First-principles data

According to GW (G0W0 from PBE), Al$_2$AsGa$_4$P$_5$ [Cm] (-1% biaxial strain in the (001) plane) has a calculated band gap of 2.05 eV. At the PET-OMAD-S (machine-learned potential) level, AlGa$_5$In$_2$N$_8$ [P3m1] (-0.8% biaxial strain in the (0001) plane) shows an energy relative to the unstrained cell of 1.696 meV/atom and a mean in-plane stress, positive in tension of -2.814 GPa. At the SevenNet-0 (machine-learned potential) level, BaO$_6$Ru$_2$Sr [Fm-3m] (-4.5% biaxial strain in the (001) plane, other dimensions held) shows an energy relative to the unstrained cell of 62.87 meV/atom and a mean in-plane stress, positive in tension of -20.30 GPa. At the PW91 level, Hf$_2$N$_5$Ti$_2$V [I4/mmm] (at 16 GPa) shows a density of states within about 0.2 eV of the Fermi level of 0.447 states/eV per atom. According to DFT-PBEsol, rutile O$_2$V (-1% biaxial strain in the (001) plane) has a strain normal to the (001) plane of 0.757 %. At the DFT-PBEsol level, Ba2HgZnO4 [P4/mmm] shows a formation energy of -1.81 eV/atom. At the DFT-PBEsol level, CaO$_6$SrTa$_2$ [P4/mmm] shows a formation energy of -2.90 eV/atom. At the DFT-PBEsol level, ordered Ge$_{0.8}$Si$_{0.2}$ [Imma] (-0.75% biaxial strain in the (010) plane) shows a longest distance from Ge to its first shell of neighbours of 2.448 Å and a strain normal to the (010) plane of 0.377 %. According to DFT-r2SCAN, tetragonal N$_3$Nb$_4$ (+3.6% shear strain between [110] and [001]) has a density of states within about 0.2 eV of the Fermi level of 0.370 states/eV per atom. At the DFT-HSE06 level, Al2BAs3 [P3m1] (on the lattice of Ga2BAs3) shows a calculated band gap of 1.00 eV. According to mBJ, Ag$_2$O$_2$Pb [C2/c] has a calculated smallest direct gap of 2.036 eV. At the DFT-PBEsol level, Zr2VRu3Si3 [Amm2] (+2% biaxial strain in the (001) plane) shows a magnetic moment of 0.14 μB/atom. At the PET-OMat-S (machine-learned potential) level, GeLi$_2$O$_6$W [R-3] (+1.2% biaxial strain in the (10-10) plane) shows a volume of 10.1 Å³/atom. According to DFT-PBEsol, AlAsGa$_4$P$_4$ [Imm2] (+1.6% biaxial strain in the (001) plane, other dimensions held) has an electron effective mass of 0.27 m_e. According to PBE+D3(BJ), NbScSe$_4$ [P-6m2] (+1.2% biaxial strain in the (0001) plane) (remark: doubtful) has an energy relative to the unstrained cell of 2.566 meV/atom. At the DFT (LDA) level, AsIn$_2$N [R3m] shows a volume of 21.1 Å³/atom. At the DFT-PBE level, ordered Sn$_{0.25}$Si$_{0.75}$ [R3m] (on the lattice of GeSi3) shows a density of states within about 0.2 eV of the Fermi level of 0.070 states/eV per atom. According to DFT-PBE, GeHf$_2$O$_8$Si [I-4] has an electron effective mass of 1.22 m_e. According to DFT-PBE, BaSc2HfO6 [R32] has a volume of 13.5 Å³/atom. According to PET-OMAD-S+D3(BJ) (machine-learned potential), Ge$_6$N$_{11}$Y$_3$ [P4bm] has a volume of 12.7 Å³/atom. At the MACE-MPA-0 (machine-learned potential) level, CTiW [Pna2$_1$] (+1.5% biaxial strain in the (001) plane, other dimensions held) shows an energy relative to the unstrained cell of 11.14 meV/atom and a mean in-plane stress, positive in tension of 9.010 GPa. At the rSCAN level, Li2AgNbO4 [P-6m2] (at 4 GPa) shows a density of states within about 0.2 eV of the Fermi level of 0.178 states/eV per atom. In the lab, AlP (F-43m) shows a band gap of 2.42 eV (298 K). According to DFT-HSE06, B3 AlP has a calculated band gap of 2.30 eV. At the DFT-PBEsol level, CsFe$_2$Se$_3$ [Cmcm] (remark: not the ground state) shows a magnetic moment of 0.96 μB/atom. According to revPBE+D3(BJ), Se [P3121] (-1.2% biaxial strain in the (0001) plane) has a lowest optical phonon at the zone centre (negative if imaginary) of 138.1 cm⁻¹. Experiment gives NNb (Fm-3m) at ambient pressure a volume of 10.50 Å³/atom (diffraction). At the DFT-PBE level, NNb [Fm-3m] (at 12 GPa) shows a volume of 10.4 Å³/atom. At the MACE-MPA-0 (machine-learned potential) level, FeSi-type GeRu shows a volume of 14.6 Å³/atom. At the PBE+D3(BJ) level, AsIn$_4$P$_2$Sb [P-4m2] (+1.5% biaxial strain in the (001) plane, other dimensions held) shows an energy relative to the unstrained cell of 4.728 meV/atom and a mean in-plane stress, positive in tension of 1.693 GPa. According to DFT-PBE, CLi [Immm] (+3% biaxial strain in the (010) plane, other dimensions held) has a hole mass (harmonic mean over directions) of 1.838 m_e, an energy relative to the unstrained cell of 5.753 meV/atom and a mean in-plane stress, positive in tension of 2.494 GPa. At the LAK level, Hg2SeTe [R-3m] shows a density of states within about 0.2 eV of the Fermi level of 0.566 states/eV per atom and a mean Fermi velocity of 5.523 10⁵ m/s. According to DFT-PBE, BiO$_3$Ru [R3c] (-1.2% uniaxial strain along [0001]) has a density of states within about 0.2 eV of the Fermi level of 0.631 states/eV per atom. At the SevenNet-0 (machine-learned potential) level, B2 CuPd [Pm-3m] (-2% biaxial strain in the (001) plane) (remark: without LO-TO splitting) shows a highest zone-center phonon of 198 cm-1.